According to r²SCAN+SOC, LuCuGe [P6_3/mmc] has a mean atomic volume of 17.9 Å³ per atom.

At the WC level, AgAuCuVTe4 [P222] shows a calculated electronic band gap of 0.31 eV.

When unstrained SiO2 (C2/c) is measured, the volume is 12.67 Å³/atom (298 K, diffraction). According to TM, moganite (SiO2) [C2/c] (-1.5% biaxial strain in the (100) plane) has a mean atomic volume of 11.7 Å³ per atom.

According to HSE, V3C2N [Immm] (+0.5% biaxial strain in the (001) plane) has an electronic density of states near the Fermi level (within about 0.2 eV) of 0.426 states/eV per atom.

According to HSE, Re3Si4 [I4/mmm] has a calculated electronic band gap of 0.00 eV.

At the HSE level, SrCuBi [P-6m2] shows an electronic density of states near the Fermi level (within about 0.2 eV) of 0.118 states/eV per atom, a polycrystalline shear modulus in the Voigt-Reuss-Hill approximation of 27.16 GPa, an E_Hill of 67.36 GPa, a C11 of 102.4 GPa, a C12 of 35.17 GPa and a C13 of 12.74 GPa.

At the PET-MAD-S 1.6 (machine-learned potential) level, Hg2Cd4SeTe5 [P3m1] shows a mean atomic volume of 34.3 Å³ per atom.

At the r²SCAN level, Rb2CsTcO4 [I-4] shows a heat of formation of -1.68 eV/atom.

At the r²SCAN+SOC level, YRuIr [Imma] (+3% equibiaxial strain in (001)) shows an electronic density of states near the Fermi level (within about 0.2 eV) of 0.992 states/eV per atom, a strain energy of 20.06 meV/atom and a mean in-plane normal stress in the tension-positive convention of 5.849 GPa.

According to HSE06+D3, PbBrI [R-3m] (+1% equibiaxial strain in (0001)) has an a of 4.585 Å, a unit-cell parameter c of 40.52 Å, a density of 5.593 g/cm³, a mean NN distance of 3.154 Å, a minimum distance from I to its nearest neighbors of 3.236 Å and a maximum distance from I to its first-shell neighbors of 3.236 Å.

According to GGA-PBEsol, RuIrGa2 [P4/mmm] has an electron-phonon resistivity at 300 K of 5.8 μΩ-cm.

At the rVV10 level, Hf2TiS3Se3 [R3] (remark: doubtful: the gap is so narrow that the bands may be inverted) shows an electron effective mass m* of 0.65 m₀.